Simulation summary

| formula | symmetry | experimental value | method | remark | theoretical VBM–CBM gap [eV] |
|---|---|---|---|---|---|
| orthorhombic HfAg2Rb2S4 | C222, #21 | - | DD-r2SCANH with spin-orbit coupling | - | 3.78 |
| α-GeSe | Pnma | band gap = 1.0 eV (single crystal, optical absorption) | HSE06+D3 | - | 1.38 |
| Ba3YO4 | C2/m | - | r2SCAN | - | 0.00 |
| Cd2ZnS3 | Imm2 | - | DD-r2SCANH with spin-orbit coupling | - | 2.87 |
| monoclinic Sb3Te2S2 | C2/m, #12 | - | r2SCAN+rVV10 | - | 0.00 |
| orthorhombic CoMoGe | Pnma, #62 | - | r2SCAN | - | 0.00 |
| monoclinic TiBa2O4 | P21/c, #14 | - | r2SCAN | - | 4.80 |
| monoclinic Mo2InAgO8 | C2, #5 | Mo2InAgO8 (phase not stated): optical gap = 2.25 eV (powder, nanostructure, hydrothermal nanosheets, from absorption edge, UV-vis diffuse reflectance) | DD-r2SCANH with spin-orbit coupling | - | 1.75 |
| BiSc17Ir6O36 | P1 | - | an optimally tuned hybrid with spin-orbit coupling | - | 3.58 |
| La2Zr2O7 | Fd-3m | - | G0W0 with spin-orbit coupling | - | 6.02 |
| orthorhombic Ba5Si2N6 | P212121, #19 | - | DD-r2SCANH with spin-orbit coupling | - | 2.85 |
| hexagonal Ta6Sr3Si4O26 | P-62m, #189 | - | HSE06 | - | 4.75 |
| TlZnAsO4 | P21 | - | HSE06 | - | 4.77 |
| monoclinic Sn15Mg16GeAs16P16 | C2, #5 | - | HSEsol | - | 1.74 |
| monoclinic W2CuHoO8 | P2/c, #13 | - | DD-r2SCANH | 4f levels left out | 2.18 |
| LaScSe3 | Pnma | - | HSEsol | - | 0.50 |